DFT results

monoclinic Ga2 Mg2 N4 Sr1 (C2/m) by HSE06 => calculated band-gap energy 2.85 eV
tetragonal O32 W1 Zr15 (I4̄2m) by HSE06 => calculated band-gap energy 2.58 eV
tetragonal Cu1 La1 O1 Se1 (P4/nmm) by an optimally tuned hybrid with spin-orbit coupling => calculated band-gap energy 2.98 eV; vs expt.: band gap 2.8 eV (direct)
SrCa(O2)2 (P4/mmm) by HSE06 => calculated band-gap energy 4.78 eV
BaBiAs2 (C2/m) by HSE06 with spin-orbit coupling => calculated band-gap energy 0.00 eV
orthorhombic K1 P1 (P2₁2₁2₁) by HSE06 => calculated band-gap energy 1.77 eV
tetragonal Ag2 Al1 B1 S4 (I4̄) by an optimally tuned hybrid with spin-orbit coupling => calculated band-gap energy 3.67 eV
trigonal Nb6 Pb1 Te8 (P3̄) by r2SCAN+rVV10 => calculated band-gap energy 0.00 eV
monoclinic Ni1 Pt1 Si2 (P2₁/m) by r2SCAN => calculated band-gap energy 0.00 eV
trigonal B18 Si1 W5 (P3m1) by r2SCAN => calculated band-gap energy 0.00 eV
monoclinic Mg1 O8 P2 Ra2 (P2₁/c) by HSE06 => calculated band-gap energy 6.02 eV
rocksalt CaTe by HSEsol => calculated band-gap energy 2.18 eV; vs expt.: optical gap 4.1 eV
ICl (P21/c) by HSE06 => calculated band-gap energy 2.70 eV
monoclinic Ca8 Hf1 O40 Sn15 (Cm) by HSE06 => calculated band-gap energy 3.46 eV
TlAu31S16 (R-3m) by B3LYP => calculated band-gap energy 2.66 eV
tetragonal In2 Si1 Te1 (I4̄2d) by HSE06 => calculated band-gap energy 1.02 eV
Sr2SnO4 (P42/ncm) by evGW0 => calculated band-gap energy 5.47 eV; vs expt.: Sr2SnO4 (Cmce): optical gap 4.6 eV (roughly, at an unstated temperature, by optical absorption)
tetragonal Ba1 Ge1 Na2 O4 (I4̄2m) by HSE06 => calculated band-gap energy 5.29 eV
Bi25GaO39 (P1) by HSE06 => calculated band-gap energy 3.42 eV
tetragonal Ag1 Ga1 Hg2 Te4 (I4̄2m), start: HSE06 by GW (G0W0 from HSE06) => calculated band-gap energy 0.75 eV
triclinic B12 Fe1 O54 S11 (P1) by r2SCAN+rVV10 => calculated band-gap energy 1.60 eV
rhombohedral O12 W1 Y6 (R3̄) by HSE06 => calculated band-gap energy 4.70 eV
rhombohedral Bi3 Ge1 S6 (R3̄) by HSE06 => calculated band-gap energy 0.49 eV
monoclinic Li₂TiO₃ by HSE06 => calculated band-gap energy 4.74 eV
rhombohedral Ca3 Sn1 Te4 (R3̄m) by r2SCAN => calculated band-gap energy 1.61 eV
Pb2TeS (R-3m), start: r²SCAN by GW (G0W0 from r2SCAN) => calculated band-gap energy 1.08 eV
MgCdZn2Te4 (I-4) by HSE06 => calculated band-gap energy 2.23 eV
monoclinic Ag2 Cd1 S4 Sn1 (Pm) by r2SCAN+rVV10 => calculated band-gap energy 0.00 eV
orthorhombic Ga1 La1 O5 Sr2 (Fmmm) by HSE06 => calculated band-gap energy 5.04 eV
tetragonal Ba1 Ge3 Pd1 (I4mm) by r2SCAN => calculated band-gap energy 0.00 eV
trigonal Ag1 Al1 P2 Se6 (P312) by HSE06 => calculated band-gap energy 1.98 eV; vs expt.: Ag1 Al1 P2 Se6 (monoclinic): band gap 2.42 eV
monoclinic ordered In₀.₉₃₇₅Al₀.₀₆₂₅Sb (Cm) by HSE06 => calculated band-gap energy 0.49 eV